At the PBEsol level, LiFe6Ge4 (lithium iron germanide) (space group R-3m, No. 166) ((0001) biaxial strain, ε_∥ = +1.5%, ε_⊥ = 0) shows a calculated band gap of 0.00 eV.

At the revPBE level, LaYSc2O6 (lanthanum yttrium scandium oxide) (space group P4/mmm, No. 123) shows a calculated band gap of 2.63 eV.

According to PBE, intermetallic MoCoAl10 (space group R-3, No. 148) (uniaxially strained by -1.5% along [1-100]) has a calculated band gap of 0.00 eV.

At the PBE0@PBE level, K2PtSeS (space group Pmmm, No. 47) (under biaxial strain of -2.4% in the (001) plane) shows a calculated band gap of 2.77 eV.

According to PBE0, Mg3SSe2 (space group I-4m2, No. 119) has a calculated band gap of 4.47 eV.

At the HSE06@PBE level, W2S3Te (space group P3m1) shows a calculated band gap of 1.02 eV.

At the PW91 level, sodium iron arsenide (space group P4/nmm, No. 129) shows a calculated band gap of 0.00 eV.

According to GW (G0W0 from PBE), ordered W0.5Mo0.5Se2 (space group P-6m2, No. 187) (uniaxially strained by -0.75% along [0001]) has a calculated band gap of 1.13 eV. In experiments on W0.5Mo0.5Se2 (monolayer, P63/mmc), the optical gap is 1.57 eV (monolayer, 300 K, photoluminescence).

According to PBEsol, NbWC (niobium tungsten carbide) (space group P4/nmm, No. 129) has a calculated band gap of 0.00 eV.

At the r2SCANh level, LN (space group P21/c, No. 14) shows a calculated band gap of 4.66 eV. Experimentally, LiNbO3 (R3c) has an optical gap of 3.8 eV (optical absorption).

At the HSE06 level, silicon dioxide (space group Fd-3m, No. 227) shows a calculated band gap of 7.11 eV. In experiments on SiO2 (amorphous, fused silica), the band gap is 9.0 eV (298 K).

According to r2SCAN+D3(BJ), AlB3N4 (space group P-6m2, No. 187) (under an applied pressure of 4 GPa) has a calculated band gap of 2.55 eV.

At the PBEsol level, Ge2BiSbTe5 (space group Cm) (+3% biaxial strain in the (010) plane) (remark: doubtful: the k-points may have missed a band edge, or a crossing of bands) shows a calculated band gap of 0.21 eV.

At the PBE+D3(BJ) level, ordered Ge0.75Si0.25O2 (space group P2/m, No. 10) (uniaxially strained by -1.6% along [001]) shows a calculated band gap of 1.87 eV.

According to SCAN, sodium niobium oxide (space group R3m, No. 160) has a calculated band gap of 2.71 eV. Experimentally, NaNbO3 (Pbcm) has a band gap of 3.28 eV (approximate).

According to PBEsol, TiV2NbO8 (titanium vanadium niobium oxide) (space group C2/m, No. 12) (under biaxial strain of +2.4% in the (010) plane) has a calculated band gap of 0.00 eV.

According to GW (G0W0 from PBEsol), CdZnSe2 (space group P-4m2) has a calculated band gap of 1.53 eV. As measured, CdZnSe2 (alloy, F-43m) has a band gap of 2.1 eV (experimental value quoted from Adachi's 2009 compilation).

At the optB86b-vdW level, Ni5Ge3 (nickel germanide) (space group C2/c, No. 15) (under biaxial strain of -1% in the (100) plane) shows a calculated band gap of 0.00 eV.

At the PBEsol level, ordered Mg0.5Cd0.5F2 (space group Cmmm, No. 65) ((001) biaxial strain, ε_∥ = +1%, ε_⊥ = 0) shows a calculated band gap of 4.03 eV.

According to PBEsol, corundum vanadium trioxide (under biaxial strain of -1% in the (10-10) plane) has a calculated band gap of 0.00 eV. In experiments on unstrained V2O3 (C2/c), the band gap is 0.6 eV (at an unstated temperature).

According to SCAN, TiMoSi4 (titanium molybdenum silicide) (space group Amm2, No. 38) ((100) biaxial strain, ε_∥ = +2.4%, ε_⊥ = 0) has a calculated band gap of 0.00 eV.

According to r²SCAN, HfZrNb2N4 (hafnium zirconium niobium nitride) (space group Pmm2, No. 25) (under biaxial strain of -2% in the (001) plane) has a calculated band gap of 0.00 eV.

According to PBEsol, a 2D sheet of molybdenum(IV) sulfide (uniaxially strained by +1.5% along a shortest lattice vector) (remark: doubtful: the k-points may have missed a band edge, or a crossing of bands) has a calculated band gap of 1.73 eV.

At the rev-vdW-DF2 level, ordered PbSe0.5Te0.5 (space group Pmn21, No. 31) shows a calculated band gap of 0.47 eV. Measurements on PbSe0.5Te0.5 (alloy, Fm-3m) find a band gap of 0.3 eV (300 K, optical gap).